TiZrSr<sub>2</sub>O<sub>6</sub> (Fm-3m, No. 225) was studied in r2SCANh, where its V/N equals 12.9 Å³ per atom.
Within r2SCAN+D4, C<sub>4</sub>N<sub>2</sub>Cl<sub>6</sub> (P2/m, No. 10) is found to have a net magnetic moment μ of 0.00 μB/atom.
LaAuZn (P63/mmc) was studied in PBE, where its D<sub>calc</sub> equals 9.40 g cm⁻³, its energy relative to competing phases equals -27 meV per atom, its energy of cohesion equals 3.47 eV atom⁻¹ and its D(E<sub>F</sub>) equals 0.68 per eV per atom.
ScRu2In (Fm-3m) was studied in r²SCAN, where its shear modulus equals 63 GPa and its Young's modulus (Y) equals 168 GPa.
Within r²SCAN, KCrPO4 (Pmn21) is found to have a formation energy from the elements of -2.29 eV atom⁻¹.
Within r²SCAN, Sm7Ag33In8 (R3m) is found to have a D<sub>calc</sub> of 9.42 g cm⁻³, an energy relative to competing phases of 40 meV per atom and a D(E<sub>F</sub>) of 0.32 per eV per atom.
Ge<sub>2</sub>HF<sub>7</sub> (R3m, No. 160) was studied in rev-vdW-DF2, where its formation energy from the elements equals -2.10 eV atom⁻¹.
Co<sub>4</sub>B<sub>6</sub>O<sub>13</sub> (I-43m, No. 217) was studied in r2SCAN+U, where its largest altermagnetic splitting between spin-up and spin-down bands equals 0.25 eV, its mean altermagnetic spin-splitting energy ⟨ΔE⟩ equals 0.041 eV and its energy gain of the most stable altermagnetic configuration over the lowest non-altermagnetic one equals 0.0 meV per magnetic atom.
Within PBE, Ta<sub>4</sub>HfGe<sub>3</sub>B (Cmcm, No. 63) is found to have a net magnetic moment μ of 0.00 μB/atom.
Pb<sub>3</sub>C<sub>2</sub>O<sub>6</sub>F<sub>2</sub> (C2, No. 5) was studied in DD-r2SCANH with spin-orbit coupling, where its excess of the smallest direct bandgap over the fundamental bandgap at the DD-r2SCANH level equals 0.13 eV.
Within r²SCAN, CoCO3 (R-3c) is found to have a V/N of 9.3 Å³ per atom. When CoCO3 (R-3c) is measured, the volume is 9.37 Å³/atom (diffraction).
AgCs<sub>3</sub>I<sub>4</sub> (I-43m, No. 217) was studied in HSEsol, where its net magnetic moment μ equals 0.00 μB/atom.
Within r²SCAN, U2Sc (P6/mmm) is found to have a formation energy from the elements of 0.19 eV atom⁻¹.
PtCs<sub>4</sub>I<sub>2</sub> (Fd-3m, No. 227) was studied in PBE, where its net magnetic moment μ equals 0.00 μB/atom.
Within r²SCAN, CdCuCsTe<sub>2</sub> (I-4m2, No. 119) is found to have a net magnetic moment μ of 0.00 μB/atom.
Within r²SCAN, Bi<sub>3</sub>La<sub>5</sub>Br (P6<sub>3</sub>/mcm, No. 193) is found to have a formation energy from the elements of -1.28 eV atom⁻¹.
Within HSE06, Cs3BP2 (R-3m) is found to have a computed band gap of 2.45 eV.
Within r²SCAN, Tl2CdGeTe4 (I-42m) is found to have a D<sub>calc</sub> of 6.97 g cm⁻³ and an energy relative to competing phases of -6 meV per atom.
Within r²SCAN, V2Ru4GaAs (P4/mmm) is found to have a V/N of 13.4 Å³ per atom.
Within r2SCAN+U, TiSiF<sub>6</sub> (R-3, No. 148) is found to have a net magnetic moment μ of 0.25 μB/atom.
Within PBE, GaPd<sub>2</sub>Mg (Fm-3m, No. 225) is found to have a shear modulus of 29 GPa and a Young's modulus (Y) of 80 GPa.
Within r²SCAN, Zn<sub>2</sub>Mn<sub>2</sub>N (P4/mmm, No. 123) is found to have a net magnetic moment μ of 0.00 μB/atom.
Si<sub>4</sub>B<sub>2</sub>O<sub>11</sub> (I-4m2, No. 119) was studied in PBE, where its net magnetic moment μ equals 0.00 μB/atom.
Within PBE, europium oxybromide (P4/nmm, No. 129) is found to have a V/N of 23.8 Å³ per atom. Experiment gives EuOBr (P4/nmm) a volume of 20.57 Å³/atom (diffraction).
Within r2SCAN+U, Ni<sub>2</sub>CsF<sub>6</sub> (Imma, No. 74) is found to have a formation energy from the elements of -2.33 eV atom⁻¹.
Within r2SCAN linear response, mean field, BaFe2OS2 (Pmmn) (transition: Néel) is found to have a Néel temperature in the mean-field approximation (linear response) of 849 K.
Within r²SCAN, FeK<sub>2</sub>Se<sub>2</sub> (Ibam, No. 72) is found to have a net magnetic moment μ of 0.00 μB/atom.
Within r²SCAN, B2 cesium fluoride is found to have a V/N of 24.0 Å³ per atom. Measurements on CsF (Fm-3m) find a volume of 27.11 Å³/atom (diffraction).
Within HSE06, lithium potassium sulfate (R3, No. 146) is found to have a net magnetic moment μ of 0.00 μB/atom.
cobalt hexafluorozirconate (P-1, No. 2) was studied in r2SCAN+U, where its V/N equals 14.9 Å³ per atom. Experimentally, CoZrF6 (R-3) has a volume of 15.07 Å³/atom (diffraction).
SnNb<sub>2</sub>Hf (P4<sub>2</sub>/mmc, No. 131) was studied in PBE, where its V/N equals 19.8 Å³ per atom.
ThGeS (I4/mmm, No. 139) was studied in HSE06, where its computed band gap equals 0.00 eV.